Simulation summary

formula  space group  system  theory  remark  result  observed
monoclinic Cu$_{2}$SiS$_{3}$  -  vanadium incorporated on the Si sublattice, 1 in 6  r²SCAN  -  M$_{tot}$ per cell 1 μ_B; largest atomic spin magnetic moment 1.312 μ_B  -
In6P2As3Sb  P3m1  neutral Sb-on-In antisite (site 3 of 6), 36-atom cell  r²SCAN  -  DOS near E$_{F}$ (about ±0.4 eV) 0.414 states/eV per atom  -
Zn$_{3}$HgS$_{2}$Se$_{2}$  P3m1  neutral $\mathrm{Se_{S}}$ center (site 2 of 4), 48-atom cell  HSEsol  -  computed widest band gap in the vicinity of the Fermi level 0.992 eV; computed energy separation between the highest filled and lowest empty states 0.992 eV  -
hexagonal Mg$_{3}$BN$_{3}$  -  $\mathrm{W_{Mg}}$ center (3-fold site), 1 in 24  AM05  doubtful: the moment doesn't fit the electron count, so bands are partly filled on this k-mesh  computed widest band gap in the vicinity of the Fermi level 0.950 eV; computed energy separation between the highest filled and lowest empty states 0.000 eV  -
Hf$_{3}$S$_{4}$Te$_{2}$  P3m1  -  r²SCAN  -  DOS near E$_{F}$ (about ±0.4 eV) 0.191 states/eV per atom  -
Sn$_{4}$Pd  Ccce  -  r²SCAN  -  formation energy per atom -0.15 eV per atom  formation enthalpy = -135 kJ/mol, or -0.2798 eV/atom
BaGaSnH  P3m1  (11-20) surface, 9.0 Å film  HISS+SOC  -  electron affinity 3.21 eV  -
CrPO$_{5}$  P4/n  -  r²SCAN  -  magnetization M 0.14 μB/atom  -
(101) Lu$_{2}$Ba$_{3}$O$_{6}$ surface  I4/mmm  12.6 Å film  MACE-MPA-0+D3(BJ) (machine-learned potential)  -  surface energy 0.87 J/m²  -
(110) NbRuO$_{4}$ surface  I4$_{1}$md  4.8 Å film  r²SCAN  -  surface energy 1.27 J/m²  -
scheelite WCaO$_{4}$  -  -  PBEsol  -  cell volume per atom 12.8 Å^3/atom  volume = 13.03 Å³/atom (diffraction)
SnGa$_{4}$Zn$_{3}$La$_{2}$  C222  $\mathrm{Lu_{La}}$ center, 1 in 6  r²SCAN  -  DOS near E$_{F}$ (about ±0.4 eV) 0.274 states/eV per atom  -
InAg$_{4}$Y$_{3}$S$_{8}$  C2/m  $\mathrm{Hg_{Ag}}$ center (site 1 of 3), 1 in 8  SevenNet-0 (machine-learned potential)  -  substitution energy 0.10 eV  -
(110) GaCoRuGe surface  F$\bar{4}$3m  10.4 Å film  r²SCAN  -  surface energy 1.17 J/m²  -
Y$_{4}$BS$_{3}$  Cmmm  -  r²SCAN  -  θ$_{D}$ from elastic constants 445.2 K  -
(10$\bar{1}$0) Sn$_{2}$Al$_{3}$CoY$_{3}$ surface  P$\bar{6}$2m  12.4 Å film  rMS-RPBEl  -  DOS near E$_{F}$ (about ±0.2 eV) 0.542 states/eV per atom  -
Sn$_{4}$InCu$_{2}$Au  P$\bar{3}$m1  -  PBEsol  -  cell volume per atom 21.6 Å^3/atom  -
(100) IrSiTe surface  P2$_{1}$/c  5.8 Å film  revTPSS  -  electron affinity 5.04 eV  -
Zr2TiN  Immm  (010) surface, 4.1 Å film  vdW-DF-C09  -  vacuum work function 2.77 eV  -
AgAu$_{5}$Pd$_{2}$  Pbam  $\mathrm{Cd_{Ag}}$ center, 1 in 4  LDA  -  DOS near E$_{F}$ (about ±0.4 eV) 0.336 states/eV per atom  -
Fe2IrAl3  P4/mmm  (110) surface, 4.1 Å film  PBEsol  -  spin polarization near the Fermi level -36.72 %; largest atomic spin magnetic moment 2.198 μ_B  -
(11$\bar{2}$0) CdMgS$_{2}$ surface  R3m  6.1 Å film  HSE06  -  electron affinity 3.29 eV  -
Al$_{6}$CoRh$_{2}$Ru$_{3}$  Immm  neutral $\mathrm{Co_{Ru}}$ center (site 2 of 2), 24-atom cell, from the pure elements  SevenNet-l3i5 (machine-learned potential)  -  formation enthalpy 0.23 eV  -
VPdNi4  F-43m  Zn substituting for Pd, 1 in 4  HISS  -  DOS near E$_{F}$ (about ±0.4 eV) 0.561 states/eV per atom  -